DFT results

With MACE-MPA-0 (machine-learned potential), we obtain for calcite (calcium carbonate) (under 6 GPa) a volume of 11.7 A^3/atom. As measured, CaCO3 (R-3c) at ambient pressure has a volume of 12.23 Å³/atom (298 K, diffraction).